At the r2SCAN level, W2RuB2 (space group Immm) shows a highest spin moment in any atom-centred sphere of 0.25 μ_B. At the r2SCAN level, MgMnP (space group P4/nmm) shows a highest spin moment in any atom-centred sphere of 3.15 μ_B. According to r2SCAN, CoGe$_2$SrZn (space group I-4m2) has a highest spin moment in any atom-centred sphere of 1.73 μ_B. According to r2SCAN, AgAl$_2$Fe (space group P4/mmm) has a highest spin moment in any atom-centred sphere of 1.48 μ_B. At the r2SCAN+U level, LaO$_3$V (space group Imma) shows a highest spin moment in any atom-centred sphere of 1.49 μ_B and an energy change from the most favourable altermagnetic order to the most favourable competing order of -41 meV per magnetic atom. When LaO3V (phase not stated) is measured, the ordered moment is 1.31 μB (for V, 4.2 K). According to r2SCAN, Ca4MgRu (space group C2/c) has a highest spin moment in any atom-centred sphere of 0.87 μ_B. At the r2SCAN+U level, Ba$_2$MnO$_7$Si$_2$ (space group P4$_2$/mnm) shows a highest spin moment in any atom-centred sphere of 4.09 μ_B and an energy change from the most favourable altermagnetic order to the most favourable competing order of -0.7 meV per magnetic atom. In the lab, Ba2MnO7Si2 (P-421m) shows an ordered moment of 4.1 μB (powder, for Mn, neutron diffraction at 0.53 TN). At the r2SCAN level, CrSe$_3$V (space group P2$_1$/m) shows a highest spin moment in any atom-centred sphere of 2.87 μ_B.